DFT results

SnSe2 (tin selenide) (space group R-3m, no. 166) | LDA (remark: without LO-TO splitting) | top optical phonon: 249 cm⁻¹
Cd2Ga2S5 (cadmium gallium sulfide) (space group P-3m1, no. 164), keeping the Mg2Ga2S5 lattice | BEEF-vdW (remark: without LO-TO splitting) | top optical phonon: 443 cm⁻¹
InGaAlVAs4 (space group Pm, no. 6), +2.4% strain along the [100] axis, no transverse cell relaxation | SevenNet-0 (machine-learned potential) (remark: without LO-TO splitting) | top optical phonon: 284 cm⁻¹
RbBa2TaO5 (rubidium barium tantalum oxide) (space group Immm, no. 71), keeping the RbSr2TaO5 lattice | PBEsol (remark: without LO-TO splitting) | top optical phonon: 764 cm⁻¹
Na2AsPS4 (space group P1, no. 1), +2% strain along the [001] axis, no transverse cell relaxation | PBEsol (remark: without LO-TO splitting) | top optical phonon: 500 cm⁻¹
Ba2Cd3AuGe4 (barium cadmium gold germanide) (space group C222, no. 21) | r²SCAN (remark: without LO-TO splitting) | top optical phonon: 208 cm⁻¹
MgZrRuRh intermetallic (space group P4mm, no. 99) | PBEsol (remark: without LO-TO splitting) | top optical phonon: 332 cm⁻¹
GeSi2 (space group I41/amd, no. 141) | PBEsol (remark: without LO-TO splitting) | top optical phonon: 482 cm⁻¹
Sn7STe6 (space group R-3m, no. 166) | r²SCAN (remark: without LO-TO splitting) | top optical phonon: 183 cm⁻¹
cubic NiP2 (space group Pa-3) | PET-OMAD-S (machine-learned potential) (remark: without LO-TO splitting) | top optical phonon: 469 cm⁻¹
HfS2 (hafnium sulfide) (space group Fd-3m, no. 227) | r²SCAN (remark: without LO-TO splitting) | top optical phonon: 335 cm⁻¹ [experiment: HfS2 (P-3m1): highest zone-centre phonon = 338 cm⁻¹ (Raman at room temperature)]
Cu2ThSb2 (copper thorium antimonide) (space group P-3m1, no. 164), keeping the Na2ThSb2 lattice | r²SCAN (remark: without LO-TO splitting) | top optical phonon: 145 cm⁻¹